DFT results

- tetragonal PdRhTi4 (space group P4/mmm), -3% (001) biaxial strain, out-of-plane dimension fixed: PET-OMat-S (machine-learned potential) min. optical phonon freq. at Γ (imag. as negative) 107.9 1/cm
- Mg4Hg2TeS5 (space group P1): PET-OMAD-S (machine-learned potential) formation enthalpy -0.91 eV per atom
- tetragonal PbHgLi2O4 (space group I-42m): hybrid DFT (HSE06) theoretical density 7.492 g cm⁻³, nearest-neighbor distance averaged over all atoms 2.045 Å, a 5.073 Å, c-axis length 8.365 Å, avg. NN distance at the Hg site (4 neighbors) 2.253 Å
- trigonal HgCd5Se4Te2 (space group P3m1), uniaxial strain ∥ [11-20]: +4.5%: DFT (r2SCAN) average volume per atom 31.3 A^3/atom
- trigonal Zn4CdTe5 (space group P3m1): DFT (PBEsol) (remark: without LO-TO splitting) highest optical phonon frequency at Γ 200 1/cm
- cubic RhSi2 (space group Fm-3m): DFT (PBEsol) electronic density of states near the Fermi level (within about 0.2 eV) 0.322 states/eV per atom, ⟨v_F⟩ 8.397 10⁵ m/s, VRH shear modulus G 19.72 GPa, isotropic Young's modulus in the Voigt–Reuss–Hill (VRH) scheme 56.99 GPa, elastic constant C11 186.1 GPa, elastic constant C12 165.9 GPa
- CdS (space group P42/mnm), -3.6% uniaxial strain along [110], other dimensions held: DFT (r2SCAN) average electronic part of the relative permittivity 5.177, polarization-averaged long-wavelength refractive index 2.275; vs measured: unstrained CdS (P63mc): electronic permittivity = 5.2; unstrained CdS (wurtzite, P63mc): refractive index = 2.529
- trigonal NbZnF6 (space group P312): r²SCAN+rVV10 (remark: doubtful: a missing or small moment may come from starting with too little spin, or none) formation enthalpy -2.95 eV per atom
- cubic SrGeF6 (space group Fm-3m), (111) in-plane biaxial strain of +2.4%: r²SCAN+SOC average volume per atom 18.7 A^3/atom
- NiAs-type SnPt (space group P6_3/mmc), (0001) in-plane biaxial strain of +1.5%: hybrid DFT (HSE06) calculated E_g 0.00 eV; vs measured: unstrained SnPt (B8_1, P63/mmc): band gap = 0 eV (a metal, no gap)
- cubic Rh4Ti3HfAs4 (space group P-43m): DFT (r2SCAN) calculated E_g 1.02 eV
- rock-salt CdO: r²SCAN+D3(BJ) average volume per atom 12.9 A^3/atom; vs measured: volume = 12.94 Å³/atom (diffraction)
- monoclinic TiZrSr2O6 (space group Pm): DFT (r2SCAN) mean interatomic distance between titanium and its 5 nearest neighbouring atoms 1.934 Å, mean interatomic distance between zirconium and its 5 nearest neighbouring atoms 2.044 Å
- ScBr2Cl (space group P1): GW (G₀W₀@HSE06) calculated E_g 6.00 eV
- Ru3Cu2Al5 (space group P2/m): DFT (r2SCAN) average volume per atom 13.1 A^3/atom
- In4AlP2As3 (space group R3m): DFT (r2SCAN) formation enthalpy -0.42 eV per atom
- orthorhombic RhAgW2 (space group Pmm2): DFT (r2SCAN) theoretical density 15.69 g cm⁻³, nearest-neighbor distance averaged over all atoms 2.735 Å, a 2.745 Å, b lattice parameter 4.489 Å, c-axis length 4.968 Å, avg. NN distance at the Ag site (12 neighbors) 2.792 Å
- 15R-SiC (space group R3m), uniaxial strain ∥ [11-20]: -0.8%: Tersoff (force field) average volume per atom 10.3 A^3/atom; vs measured: unstrained SiC (P3m1): volume = 10.35 Å³/atom (diffraction)
- delafossite CuLaO2, (0001) in-plane biaxial strain of -2.4%: DFT (r2SCAN) average volume per atom 17.6 A^3/atom; vs measured: unstrained CuLaO2 (R-3m): volume = 18.10 Å³/atom (diffraction)
- trigonal ZnVCaF6 (space group P312), (0001) in-plane biaxial strain of +1.2%: LDA+U magnetic moment per atom 0.33 μB/atom
- trigonal Ag2IrY3 (space group P-3m1): DFT (r2SCAN) a 4.994 Å, c-axis length 6.174 Å, theoretical density 8.401 g cm⁻³, nearest-neighbor distance averaged over all atoms 3.023 Å
- rhombohedral RhLuF6 (space group R-3): DFT (PBEsol) calculated E_g 1.91 eV
- tetragonal Ta2ZrHfGe2 (space group I4mm), uniaxial strain ∥ [110]: -1%: MACE-MPA-0 (machine-learned potential) min. optical phonon freq. at Γ (imag. as negative) 85.07 1/cm
- monoclinic Pt5Pd3B4 (space group Cm): DFT (r2SCAN) formation enthalpy -0.31 eV per atom
- cubic Ru2Ti (space group Fd-3m): hybrid DFT (HSE06) min. optical phonon freq. at Γ (imag. as negative) -100.7 1/cm
- Tl2PtF6 (space group Fm-3m): PET-MAD-S 1.6 (machine-learned potential) average volume per atom 17.7 A^3/atom
- monoclinic In2CdBa2O6 (space group C2/m): hybrid DFT (HSE06) min. optical phonon freq. at Γ (imag. as negative) -101.0 1/cm
- rhombohedral MgS (space group R3m): Hartree-Fock calculated lowest direct band-gap energy E_dir 10.99 eV
- AgSnSeF (space group P4/nmm): N12 (remark: without LO-TO splitting) highest optical phonon frequency at Γ 233 1/cm
- tetragonal Al3Co4Ti (space group I4/mmm): DFT (PBEsol) (remark: without LO-TO splitting) highest optical phonon frequency at Γ 386 1/cm
- tetragonal In4AsPSb2 (space group I-4), uniaxially strained by +2% along [001], zero transverse strain: DFT (r2SCAN) (remark: doubtful: the gap is so narrow that the bands may be crossed or inverted) calculated E_g 0.12 eV
- monoclinic CdZn2HgTe4 (space group Pm): hybrid DFT (HSE06) formation enthalpy -0.52 eV per atom